Computed values

compound	space group	method	volume per atom [Å³/atom]	measured
LaK$_3$Sb$_2$	P2$_1$/m, No. 11	r2SCAN meta-GGA	39.3	-
Ga$_{12}$PtSc$_4$	Im$\bar{3}$m, No. 229	r2SCAN meta-GGA	17.0	-
Be$_3$Ru$_2$Hf	P6/mmm, No. 191	DFT (PBE)	12.8	-
CrMnNaCl$_6$	P$\bar{3}$1c, No. 163	DFT (PBE)	22.1	-
BiCaO$_2$Cl	I4mm, No. 107	HSE06+D3	17.6	-
CuTl$_2$NaCl$_5$	C2/c, No. 15	r2SCAN meta-GGA	26.8	-
KCuThS3	Cmcm	r2SCAN+rVV10	24.4	-
Pr$_5$Si$_3$O$_{12}$N	Pm, No. 6	r2SCAN meta-GGA	13.7	-
MnZnS$_2$	P3m1, No. 156	HSE06+D3	20.2	-
Pd$_4$RhBaAs$_3$	Cmcm, No. 63	r2SCAN meta-GGA	18.7	-
Sn$_5$GaMn$_6$Tm	P$\bar{6}$m2, No. 187	r2SCAN meta-GGA	18.6	-
Cu$_7$Na$_3$S$_7$	R3m, No. 160	r2SCAN meta-GGA	17.0	-
BPO$_3$F$_2$	Cc, No. 9	DFT (PBE)	12.8	-
Ta$_2$Hf$_2$Mg$_3$S$_8$	P2/m, No. 10	DFT (PBEsol)	17.3	-
GaCu$_2$BS$_4$	I$\bar{4}$2m, No. 121	r2SCAN meta-GGA	16.2	-
Sn$_2$IrRuZr$_2$	P$\bar{4}$m2, No. 115	r2SCAN meta-GGA	21.4	-
RuBaKO$_4$	Cmcm, No. 63	r2SCAN meta-GGA	14.7	-
Zn$_2$Ni	P4/mmm, No. 123	r2SCAN meta-GGA	14.6	-
Sn$_3$Zn$_2$Sr$_4$N$_8$	P$\bar{3}$m1, No. 164	r2SCAN+rVV10	14.0	-
MoNbTi$_2$	F$\bar{4}$3m, No. 216	DFT (PBE)	16.8	-
Cd$_3$AsAt$_3$	Amm2, No. 38	r2SCAN+rVV10	39.8	-
PdSbO$_4$	I4$_1$md, No. 109	r2SCAN meta-GGA	11.6	-
RuFe$_2$Mn$_3$As$_3$	Amm2, No. 38	DFT (PBE)	13.6	-
rubidium beryllium fluoroborate	R$\bar{3}$c, No. 167	r2SCAN meta-GGA	12.5	RbBe2(BO3)F2 (C2): volume 12.54 Å³/atom (diffraction)
strontium perchlorate	C2/m, No. 12	r2SCAN meta-GGA	12.8	Sr(ClO4)2 (Pbca): volume 14.79 Å³/atom (298 K, diffraction)
tetragonal yttrium orthoniobate	-	r2SCAN meta-GGA	12.4	YNbO4 (C2/c): volume 12.36 Å³/atom (diffraction)
CsTlLuF5	C2221	DFT (PBE)	20.7	-
bismuth scandium oxide	R$\bar{3}$, No. 148	r2SCAN meta-GGA	16.2	BiScO3 (C2): volume 13.73 Å³/atom (diffraction)
GeO2	P-3m1	DFT (PBE)	13.7	GeO2 (P42/mnm): volume 9.21 Å³/atom (diffraction)
LuTlO$_2$	P$\bar{3}$m1, No. 164	r2SCAN+rVV10	16.4	-
Cu$_3$TeS$_3$Br	R3m, No. 160	r2SCAN+rVV10	20.2	-
Fe$_3$O$_2$F$_5$	C2, No. 5	r2SCAN+U	11.3	-